Computed values

ZnAl2Te4 [P-42m] | r²SCAN | refractive indices for light polarised (across c): 2.721 | refractive indices for light polarised (along c): 2.731
MoP2O8 [P21212, orthorhombic] | r²SCAN | refractive indices for light polarised (along a): 1.712 | refractive indices for light polarised (along b): 1.771 | refractive indices for light polarised (along c): 1.686
BaN2H14B2 [Pnc2, orthorhombic] | r²SCAN | refractive indices for light polarised (along a): 1.573 | refractive indices for light polarised (along b): 1.582 | refractive indices for light polarised (along c): 1.581
Ga2BaSiSe6 [P1, triclinic] | r²SCAN | refractive indices for light polarised (at θ = 52° from z and φ = −163° from x): 2.463 | refractive indices for light polarised (at θ = 61° from z and φ = −47° from x): 2.468 | refractive indices for light polarised (at θ = 51° from z and φ = 69° from x): 2.554
Cd2SeS [P-4m2] | r²SCAN and r²SCAN+rVV10 | refractive indices for light polarised (across c): 2.452 | refractive indices for light polarised (along c): 2.447; vs expt.: Cd2SeS (alloy, P63mc): refractive index 2.35 (film, transmission)
Ga2AlSb3 [I-4m2] | r²SCAN and r²SCAN+rVV10 | refractive indices for light polarised (across c): 3.629 | refractive indices for light polarised (along c): 3.622
SnTiZrO6 [P42nm, tetragonal] | r²SCAN | refractive indices for light polarised (across c): 2.206 | refractive indices for light polarised (along c): 2.344
calcium silicon nitride (CaSiN2) [I-42d, tetragonal] | r²SCAN | refractive indices for light polarised (across c): 2.165 | refractive indices for light polarised (along c): 2.134
RbSrCO3F [P-6m2, hexagonal] | r²SCAN | refractive indices for light polarised (across c): 1.554 | refractive indices for light polarised (along c): 1.450
Li3VO4·8H2O [P1, triclinic] | r²SCAN | refractive indices for light polarised (at θ = 5° from z and φ = −57° from x): 1.532 | refractive indices for light polarised (at θ = 86° from z and φ = 164° from x): 1.541 | refractive indices for light polarised (at θ = 87° from z and φ = 74° from x): 1.550
As2S5 [Fdd2] | r²SCAN and r²SCAN+rVV10 | refractive indices for light polarised (along a): 2.250 | refractive indices for light polarised (along b): 2.648 | refractive indices for light polarised (along c): 2.026; vs expt.: As2S5 (amorphous): refractive index 2.2 (at 633 nm)
W3Ca2O8 [Cm, monoclinic] | r²SCAN and r²SCAN+U | refractive indices for light polarised (at θ = 73° from z and φ = 0° from x): 1.953 | refractive indices for light polarised (at θ = 17° from z and φ = 180° from x): 2.522 | refractive indices for light polarised (along b): 2.634
CrMg3N4 [Pmn21, orthorhombic] | r²SCAN | refractive indices for light polarised (along a): 2.368 | refractive indices for light polarised (along b): 2.281 | refractive indices for light polarised (along c): 2.343
Cd2HgSeS2 [Cmc21, orthorhombic] | r²SCAN and r²SCAN+rVV10 | refractive indices for light polarised (along a): 2.601 | refractive indices for light polarised (along b): 2.601 | refractive indices for light polarised (along c): 2.622
lithium niobite (LiNbO2) [R3m, rhombohedral] | r²SCAN | refractive indices for light polarised (across c): 3.226 | refractive indices for light polarised (along c): 1.914
GaLiSiO4 [Pna21, orthorhombic] | r²SCAN | refractive indices for light polarised (along a): 1.634 | refractive indices for light polarised (along b): 1.607 | refractive indices for light polarised (along c): 1.631
LuGaO3 [P63cm] | r²SCAN | refractive indices for light polarised (across c): 1.990 | refractive indices for light polarised (along c): 1.996
Cs2Ag2ZrTe4 [C222] | r²SCAN | refractive indices for light polarised (along a): 2.446 | refractive indices for light polarised (along b): 2.286 | refractive indices for light polarised (along c): 2.421
Cd2MgS3 [Imm2, orthorhombic] | r²SCAN | refractive indices for light polarised (along a): 2.194 | refractive indices for light polarised (along b): 2.188 | refractive indices for light polarised (along c): 2.185
BiSr2Ba2SbO [I4mm, tetragonal] | r²SCAN | refractive indices for light polarised (across c): 2.908 | refractive indices for light polarised (along c): 2.686
AlInMgS4 [I-4, tetragonal] | r²SCAN | refractive indices for light polarised (across c): 2.105 | refractive indices for light polarised (along c): 2.131
CdBeGe2As4 [I-4, tetragonal] | r²SCAN | refractive indices for light polarised (across c): 3.585 | refractive indices for light polarised (along c): 3.650
ordered MgTe0.8S0.2 [I-4m2, tetragonal] | r²SCAN and r²SCAN+rVV10 | refractive indices for light polarised (across c): 2.194 | refractive indices for light polarised (along c): 2.208
In4SiS4 [Cc, monoclinic] | r²SCAN and r²SCAN+rVV10 | refractive indices for light polarised (at θ = 69° from z and φ = 180° from x): 3.122 | refractive indices for light polarised (at θ = 21° from z and φ = 0° from x): 3.286 | refractive indices for light polarised (along b): 3.617